optB88-vdW run on Sc5SeTe4 (space group R-3m) finished: electronic DOS in a window of about ±0.2 eV centered on the Fermi energy = 0.776 states/eV per atom
optB88-vdW run on NiIn4 intermetallic (space group Im-3m) (remark: doubtful) finished: electronic DOS in a window of about ±0.2 eV centered on the Fermi energy = 0.619 states/eV per atom
GGA-PBEsol run on In3RbNa2BiAs (space group P3m1) finished: electronic DOS in a window of about ±0.2 eV centered on the Fermi energy = 0.191 states/eV per atom
r²SCAN run on Ta2Nb5 intermetallic (space group I4/mmm), (001) biaxial strain, ε = +2% finished: electronic DOS in a window of about ±0.2 eV centered on the Fermi energy = 1.421 states/eV per atom, energy relative to the unstrained structure = 11.11 meV/atom, average in-plane stress (tensile positive) = 4.719 GPa
WC run on titanium vanadium nitride (TiVN2) (space group C2/m), uniaxial strain ∥ [001]: +1.5%, transverse dimensions constant finished: electronic DOS in a window of about ±0.2 eV centered on the Fermi energy = 0.372 states/eV per atom, energy relative to the unstrained structure = 3.118 meV/atom, applied uniaxial stress (σ > 0 for tension) = 7.325 GPa
r²SCAN run on Mn2SeTe (space group Pmmn), (001) biaxial strain, ε = +2% (remark: not the ground state) finished: electronic DOS in a window of about ±0.2 eV centered on the Fermi energy = 0.110 states/eV per atom, spin polarization ratio near the Fermi energy = 61.73 %, largest local magnetic moment (spin contribution) = 4.520 μ_B, energy relative to the unstrained structure = 6.088 meV/atom, average in-plane stress (tensile positive) = 2.169 GPa
HSE run on indium(I) selenide (space group Fmm2), under an applied pressure of 4.5 GPa finished: electronic DOS in a window of about ±0.2 eV centered on the Fermi energy = 0.229 states/eV per atom, ⟨v_F⟩ = 12.07 10⁵ m/s
r²SCAN run on Mn3N2 (space group I4/mmm) (remark: not the ground state) finished: electronic DOS in a window of about ±0.2 eV centered on the Fermi energy = 0.555 states/eV per atom, spin polarization ratio near the Fermi energy = 7.22 %, largest local magnetic moment (spin contribution) = 3.134 μ_B [experiment: ordered moment = 3.4 μB (for Mn, 11 K, neutron powder diffraction)]
SCAN+rVV10 run on tin cadmium sulfide (Sn2CdS3) (space group I4/mmm) finished: electronic DOS in a window of about ±0.2 eV centered on the Fermi energy = 0.041 states/eV per atom
r²SCAN run on SbB2NAs2 (space group Imm2) finished: electronic DOS in a window of about ±0.2 eV centered on the Fermi energy = 0.230 states/eV per atom
LAK run on titanium hafnium nitride (TiHfN2) (space group R-3m), under an applied pressure of 6 GPa finished: electronic DOS in a window of about ±0.2 eV centered on the Fermi energy = 0.378 states/eV per atom, ⟨v_F⟩ = 6.637 10⁵ m/s
r²SCAN run on nickel silicide (Ni5Si) (space group P-62m) finished: electronic DOS in a window of about ±0.2 eV centered on the Fermi energy = 1.202 states/eV per atom
r²SCAN run on Hf2V3Cu intermetallic (space group R-3m) finished: electronic DOS in a window of about ±0.2 eV centered on the Fermi energy = 1.022 states/eV per atom
WC run on L12 Fe3Ga (space group Pm-3m), -1.5% [111] uniaxial strain finished: electronic DOS in a window of about ±0.2 eV centered on the Fermi energy = 0.502 states/eV per atom, ⟨v_F⟩ = 2.756 10⁵ m/s, spin polarization ratio near the Fermi energy = -17.08 %, largest local magnetic moment (spin contribution) = 2.330 μ_B [experiment: unstrained Fe3Ga (Fm-3m): ordered moment = 1.5 μB (for Fe, 298 K, site A)]
N12 run on VRuCoGa intermetallic (space group F-43m) finished: electronic DOS in a window of about ±0.2 eV centered on the Fermi energy = 0.894 states/eV per atom, ⟨v_F⟩ = 1.764 10⁵ m/s, spin polarization ratio near the Fermi energy = 84.23 %, largest local magnetic moment (spin contribution) = 0.673 μ_B
GGA-PBEsol run on Ba2Ag6In intermetallic (space group P-3m1) finished: electronic DOS in a window of about ±0.2 eV centered on the Fermi energy = 0.472 states/eV per atom
GGA-PBEsol run on L12 PdCu3 (space group Pm-3m), +1% [001] uniaxial strain finished: electronic DOS in a window of about ±0.2 eV centered on the Fermi energy = 0.384 states/eV per atom, ⟨v_F⟩ = 6.894 10⁵ m/s, energy relative to the unstrained structure = 0.375 meV/atom, applied uniaxial stress (σ > 0 for tension) = 1.065 GPa
r²SCAN run on strontium hafnium iridium oxide (Sr2HfIrO6) (space group C2/m), under an applied pressure of 10 GPa finished: electronic DOS in a window of about ±0.2 eV centered on the Fermi energy = 0.335 states/eV per atom, spin polarization ratio near the Fermi energy = -88.98 %, largest local magnetic moment (spin contribution) = 0.621 μ_B
HSE run on AsTe (space group Fm-3m), -0.5% [001] uniaxial strain finished: electronic DOS in a window of about ±0.2 eV centered on the Fermi energy = 0.466 states/eV per atom, ⟨v_F⟩ = 16.46 10⁵ m/s, energy relative to the unstrained structure = 0.120 meV/atom, applied uniaxial stress (σ > 0 for tension) = -0.539 GPa
r²SCAN run on Zr2MnZn (space group P4/mmm), at 7.5 GPa finished: electronic DOS in a window of about ±0.2 eV centered on the Fermi energy = 0.700 states/eV per atom, ⟨v_F⟩ = 3.596 10⁵ m/s
DFT-LDA run on BiSbP2Te6 (space group Cm), (100) biaxial strain, ε = -4.5% finished: electronic DOS in a window of about ±0.2 eV centered on the Fermi energy = 0.046 states/eV per atom
WC run on manganese nitride (Mn3N) (space group P6322) finished: electronic DOS in a window of about ±0.2 eV centered on the Fermi energy = 1.196 states/eV per atom, spin polarization ratio near the Fermi energy = 21.03 %, largest local magnetic moment (spin contribution) = 1.201 μ_B
GGA-PBEsol run on C40 titanium disilicide (space group P6222), (10-10) biaxial strain, ε = -2% finished: electronic DOS in a window of about ±0.2 eV centered on the Fermi energy = 0.394 states/eV per atom, energy relative to the unstrained structure = 15.21 meV/atom, average in-plane stress (tensile positive) = -8.895 GPa
GGA-PBEsol run on Nb5MoCo4 intermetallic (space group P4/mmm) finished: electronic DOS in a window of about ±0.2 eV centered on the Fermi energy = 1.121 states/eV per atom
DFT-LDA run on lithium oxide (Li3O2) (space group R-3m) finished: electronic DOS in a window of about ±0.2 eV centered on the Fermi energy = 0.781 states/eV per atom
r²SCAN run on IrSn4 (space group Ccce), +1% uniaxial strain along [001] (remark: doubtful) finished: electronic DOS in a window of about ±0.2 eV centered on the Fermi energy = 0.368 states/eV per atom, energy relative to the unstrained structure = 0.962 meV/atom
LDA (VWN) run on NbNiNO (space group P4/nmm) finished: electronic DOS in a window of about ±0.2 eV centered on the Fermi energy = 0.503 states/eV per atom
r²SCAN run on Ni3Ag7 intermetallic (space group C2/m) (remark: doubtful: the average over energy may be far from the value at the Fermi level itself, and can even change the other way) finished: electronic DOS in a window of about ±0.2 eV centered on the Fermi energy = 0.639 states/eV per atom
GGA-PBEsol run on LaZn2GeC (space group Cmcm), (001) biaxial strain, ε = +0.8% finished: electronic DOS in a window of about ±0.2 eV centered on the Fermi energy = 0.408 states/eV per atom, energy relative to the unstrained structure = 0.972 meV/atom, average in-plane stress (tensile positive) = 1.195 GPa
MS2 run on Ca2Au5Al2 intermetallic (space group P4/mmm), (100) biaxial strain, ε = +1% (remark: doubtful) finished: electronic DOS in a window of about ±0.2 eV centered on the Fermi energy = 0.416 states/eV per atom
AM05 run on Mn4FePtNi4 intermetallic (space group P4/m) finished: electronic DOS in a window of about ±0.2 eV centered on the Fermi energy = 0.806 states/eV per atom, spin polarization ratio near the Fermi energy = -47.67 %, largest local magnetic moment (spin contribution) = 3.506 μ_B
AM05 run on Ti2MoGe2Si4 (space group C222), (100) biaxial strain, ε = -0.75% finished: electronic DOS in a window of about ±0.2 eV centered on the Fermi energy = 0.292 states/eV per atom